When YLuO3 in R32 is calculated with PBEsol (remark: without LO-TO splitting), the highest zone-center phonon is 590 cm⁻¹.
When BaCuSn2 in R-3m, rhombohedral is calculated with PBEsol (remark: without LO-TO splitting), the highest zone-center phonon is 169 cm⁻¹.
When TaNiCu in P-6m2, hexagonal is calculated with PBEsol (remark: without LO-TO splitting), the highest zone-center phonon is 287 cm⁻¹.
We ran HSE06 on C40 CrSi2 ((0001)-plane biaxial strain: -2%) (remark: without LO-TO splitting) and found that its highest zone-center phonon is 527 cm⁻¹. In experiments on unstrained CrSi2 (P6422), the highest zone-centre phonon is 456 cm⁻¹ (single crystal, 295 K, circularly polarised Raman).
When TaPd2Ni in P4/mmm (-1.2% biaxial strain in the (001) plane) is calculated with EAM (force field) (remark: doubtful: it relaxed to a cell whose proportions differ from the given one's by over 8%; without LO-TO splitting), the highest zone-center phonon is 244 cm⁻¹.
We ran SevenNet-l3i5 (machine-learned potential) on gamma′-Co4N ((001)-plane biaxial strain: +1.6%) (remark: without LO-TO splitting) and found that its highest zone-center phonon is 449 cm⁻¹.
We ran HSE12s on Re3SnGe2 in P6/mmm (remark: without LO-TO splitting) and found that its highest zone-center phonon is 275 cm⁻¹.
When W2Nb2CN3 in Amm2, orthorhombic is calculated with MACE-MPA-0 (machine-learned potential) (remark: without LO-TO splitting), the highest zone-center phonon is 484 cm⁻¹.
We ran LDA on CaSr2As2 in P-3m1 (remark: without LO-TO splitting) and found that its highest zone-center phonon is 176 cm⁻¹.
We ran PET-OMAD-S (machine-learned potential) on Sc6Sb2PS3 in C2/m, monoclinic (with the lattice vectors of Sc6As2PS3) (remark: without LO-TO splitting) and found that its highest zone-center phonon is 369 cm⁻¹.
We ran r2SCAN on Mg2Zn3Se3Te2 in R3m, rhombohedral (remark: without LO-TO splitting) and found that its highest zone-center phonon is 320 cm⁻¹.
When FrCsPb2F6 in Fm-3m, cubic is calculated with B3LYP (remark: without LO-TO splitting), the highest zone-center phonon is 404 cm⁻¹.
When Ba2H3Br in P-3m1, trigonal is calculated with AM05 (remark: without LO-TO splitting), the highest zone-center phonon is 875 cm⁻¹.
We ran HISS on MgAlGaSnAs4 in I-4, tetragonal (under 4 GPa pressure) (remark: without LO-TO splitting) and found that its highest zone-center phonon is 370 cm⁻¹.
When Mg2Hg2SSe3 in P3m1 is calculated with PBEsol (remark: without LO-TO splitting), the highest zone-center phonon is 340 cm⁻¹.
We ran PET-OMat-S (machine-learned potential) on double perovskite Sr2AlTaO6 in Fm-3m, cubic (uniaxially strained by +2.4% along [001]) (remark: without LO-TO splitting) and found that its highest zone-center phonon is 827 cm⁻¹.